Calculations on a (11-20)-oriented B1 Bi3 O9 Te1 surface in P6<sub>3</sub>, #173 (outermost layer Bi, subsurface Bi and 2 O, from the bulk band edges) with HSE06 yield an ionization potential of 6.8 eV.
Calculations on a (010)-oriented Ag3 N5 O6 surface in Cmc2<sub>1</sub>, #36 (outermost layer N, subsurface NO<sub>4</sub>, from the bulk band edges) with HSE06 yield an ionization potential of 6.7 eV.
With r²SCAN+rVV10, we obtain for a (201)-oriented As2 Se2 Te1 surface in C2/m, #12 (outermost layer Se, subsurface Se and AsTe, from the bulk band edges) an ionization potential of 5.2 eV.
With r²SCAN+rVV10, we obtain for a (010)-oriented Be1 Te2 Zn1 surface in Pmn2<sub>1</sub>, #31 (outermost layer Te, subsurface Zn, from the bulk band edges) an ionization potential of 5.1 eV.
Calculations on the (121) surface of Mg2SiSe4 in Pnma (ending in Se over 2 Se, from the bulk band edges) with HSE06 yield an ionization potential of 6.7 eV.
Calculations on a (10-14)-oriented Pb1 Sn1 Te2 surface in R-3m, #166 (outermost layer Pb1 Sn1 Te2, subsurface Pb1 Sn1 Te2, from the bulk band edges) with r²SCAN+rVV10 yield an ionization potential of 4.4 eV.
With HSE06, we obtain for a (110)-oriented Ag1 O6 Pt1 Te1 surface in C2/c, #15 (outermost layer PtO (out of PtTeO<sub>2</sub>), subsurface a half-occupied layer of O, a half-occupied layer of O, TeO (out of PtTeO<sub>2</sub>) and O, from the bulk band edges) an ionization potential of 6.6 eV.
With r2SCAN, we obtain for a (010)-oriented Mg2 O5 W1 surface in Cmcm, #63 (outermost layer 2 O, subsurface 2 Mg, from the bulk band edges) an ionization potential of 7.4 eV.
With HSE06, we obtain for the (110) surface of Mg3HgS4 in P-43m (ending in MgHgS2 over Mg2S2, from the bulk band edges) an ionization potential of 7.1 eV.
With HSE06, we obtain for a (100)-oriented Cu2 S4 Si1 Sr1 surface in I-42m, #121 (outermost layer 2 S, subsurface SrCu<sub>2</sub>Si, from the bulk band edges) an ionization potential of 5.6 eV.
With HSE06, we obtain for a (0001)-oriented α-Fe<sub>2</sub>O<sub>3</sub> surface in R-3c, #167 (outermost layer Fe, subsurface 3 O, from the bulk band edges) an ionization potential of 6.0 eV. In the lab, Fe2O3 (hematite (alpha, corundum type), R-3c) shows an ionisation energy of 6.6 eV (film, photoelectron spectroscopy).
Calculations on a (110)-oriented O7 Sr2 Ta2 surface in Cmcm, #63 (outermost layer a half-occupied layer of O, subsurface Ta, 2 O, Ta, 2 O and Sr, from the bulk band edges) with r2SCAN yield an ionization potential of 6.1 eV.
With r²SCAN+rVV10, we obtain for a (001)-oriented Al1 Cs1 H8 N4 surface in P4/n, #85 (outermost layer 4 H, subsurface Cs, from the bulk band edges) an ionization potential of 4.3 eV.
Calculations on the (110) surface of Zn2GeSiN4 in I-4 (ending in N over ZnGe, from the bulk band edges) with HSE06 yield an ionization potential of 7.0 eV.
Calculations on the (10-11) surface of K2Pb(OH)6 in R-3 (ending in H over O, from the bulk band edges) with HSE06 yield an ionization potential of 6.8 eV.
Calculations on a (11-20)-oriented Cr1 F6 In3 surface in R-3, #148 (outermost layer In, subsurface In, 4 F, In and F, from the bulk band edges) with HSE06 yield an ionization potential of 4.6 eV.